Calculated properties

Calculations on Sr2Ca2Mg2P2BiSb in Cm with HSE12s yield a calculated band gap of 1.27 eV. With r²SCAN+D3(BJ)-ATM, we obtain for WIr2Al in P4/mmm a calculated band gap of 0.00 eV. With PBEsol+D3(BJ), we obtain for the K3H2F (100) surface in Immm (d_slab = 9.7 Å) a calculated band gap of 2.70 eV. Calculations on Rh12Ti3Al in Fmm2 with PBEsol yield a calculated band gap of 0.00 eV. Calculations on InTaOBr4 in C2 with TASK yield a calculated band gap of 1.56 eV. With HSE06, we obtain for the TiNi2Si6 (10-10) surface in P-3m1 (d_slab = 9.6 Å) a calculated band gap of 0.00 eV. Calculations on ordered Al0.8In0.2As0.4Sb0.6 in Cm with evGW0@r²SCAN yield a calculated band gap of 1.67 eV. With HSE06, we obtain for the (11-20) surface of Ca4Ag2ZnGa in R-3m (7.7 Å film) a calculated band gap of 0.00 eV. With r2SCAN, we obtain for the Li3LaAs2 (10-10) surface in P-3m1 (d_slab = 7.5 Å) a calculated band gap of 0.86 eV. Calculations on Cs2MoO2S2 in C2/c with HSE06 yield a calculated band gap of 3.39 eV. Calculations on FeCo4Ni4 in I4/mmm with PBEsol yield a calculated band gap of 0.00 eV. With HSE06, we obtain for the YInSn (11-20) surface in P3m1 (d_slab = 11.4 Å) a calculated band gap of 0.00 eV. Calculations on the SrMg2AuGa (100) surface in I4mm (d_slab = 6.6 Å) with TM yield a calculated band gap of 0.00 eV. With PBEsol, we obtain for MgZr3N4 in I4/mmm a calculated band gap of 0.00 eV. Calculations on BaCaGa in P4/nmm with PBEsol yield a calculated band gap of 0.00 eV. With vdW-DF-C09, we obtain for a (101)-cut slab of RuIrCu (thickness ≈ 10 Å, Ni substituted for the outermost Cu) a calculated band gap of 0.00 eV. With HSE06, we obtain for the Ti3Ir2NiIn2Al (010) surface in Amm2 (d_slab = 19.0 Å) a calculated band gap of 0.00 eV. With vdW-DF-cx, we obtain for the ordered CuIn0.5Al0.5Se2 (100) surface in I-42m (d_slab = 14.2 Å) a calculated band gap of 0.43 eV. Calculations on Pd2SnSe3 in P-3m1 with OFR2 yield a calculated band gap of 0.00 eV. Calculations on the (110) surface of ZrAu2Ga in Fm-3m (9.3 Å film) with HSE06 yield a calculated band gap of 0.00 eV. With HSE06, we obtain for the MoAl2 (001) surface in Cmcm (d_slab = 11.0 Å) a calculated band gap of 0.00 eV. When bulk MoAl2 (phase not stated) is measured, the band gap is 0 eV (metallic, no gap). With r²SCAN+SOC, we obtain for Pd3TeSe3 in Cm a calculated band gap of 0.00 eV. Calculations on the MnFe4Al3 (110) surface in P4/mmm (d_slab = 4.0 Å) with HSE06 yield a calculated band gap of 0.00 eV. With HSE06, we obtain for the Ca2HfPbO6 (010) surface in P2_1/c (d_slab = 5.8 Å) a calculated band gap of 3.22 eV. Calculations on a (0001) film of YbAl2Ge2 (about 14 Å thick, with Ga for the outermost Al) with HSE06 yield a calculated band gap of 0.00 eV. With r2SCAN, we obtain for the Rb2Li2PbO4 (010) surface in C2/m (d_slab = 6.9 Å) a calculated band gap of 1.16 eV. Calculations on Mg2NbN3 in C2/c with HSE06 yield a calculated band gap of 2.31 eV. Calculations on a (001)-cut slab of NiCu (~8 Å thick ({10-11} of the parent hexagonal lattice), outermost Cu replaced by Pt) with r2SCAN yield a calculated band gap of 0.00 eV. Calculations on the (010) surface of SrO2 in Immm (10.9 Å film) with HISS yield a calculated band gap of 4.00 eV. Calculations on the Au2Al (001) surface in Pnma (d_slab = 8.9 Å) with PBEsol yield a calculated band gap of 0.00 eV. When bulk Au2Al (phase not stated) is measured, the band gap is 0 eV (metallic, no gap). With HSE06, we obtain for the D019 La3Al (0001) surface (d_slab = 5.4 Å) a calculated band gap of 0.00 eV. Experimentally, bulk La3Al (P63/mmc) has a band gap of 0 eV (a metal, no gap). Calculations on the TiRh (001) surface in Cmcm (d_slab = 8.5 Å) with HSE06 yield a calculated band gap of 0.00 eV. Measurements on bulk TiRh (phase not stated) find a band gap of 0 eV (a metal, no gap).